Calculated properties

Task: estimate the PBEsol result for NiFe$_2$V [R-3m, #166].
Answer: ΔH$_f$ 0.06 eV atom⁻¹

Q: What does r²SCAN+SOC give for Zn$_4$AgAu$_3$ [R-3m, #166] (at 20 GPa)?
A: The density of states N(E) averaged over approximately E$_F$ ± 0.2 eV is 0.217 states/eV per atom.

Task: estimate the HSE06 result for In$_3$Pd$_3$Pt$_3$Sc$_2$Zr [Imm2, #44].
Answer: ΔH$_f$ -1.06 eV atom⁻¹

Task: estimate the r²SCAN result for IrBa$_2$O$_4$ [I4/mmm, #139] (+1.2% shear strain between [100] and [001]) (remark: without LO-TO splitting).
Answer: highest phonon wavenumber at q = 0 (without LO–TO splitting) 551 cm^-1

Q: What does r²SCAN give for Ag$_2$Au [C2/m, #12] (remark: without LO-TO splitting)?
A: The highest phonon wavenumber at q = 0 (without LO–TO splitting) is 157 cm^-1.

Task: estimate the SCAN result for MoSi2-type ZnTi$_2$ [I4/mmm, #139].
Answer: density of states N(E) averaged over approximately E$_F$ ± 0.2 eV 0.856 states/eV per atom and mean carrier speed at the Fermi energy 3.020 10⁵ m/s

Task: estimate the HSE12 result for C38-type AlMnGe (-2% biaxial strain in the (110) plane).
Answer: calculated energy band gap 0.00 eV
When unstrained AlMnGe (P4/nmm) is measured, the band gap is 0 eV (metallic, no gap).

Q: What does PET-OMAD-S (machine-learned potential) give for Li2GaO2F [P-3m1]?
A: The G$_{VRH}$ is 65.99 GPa, the polycrystalline Young's modulus (Hill) is 164.3 GPa, the c$_{11}$ is 262.1 GPa, the c$_{12}$ is 77.90 GPa, the c$_{13}$ is 35.49 GPa and the c$_{33}$ is 175.1 GPa.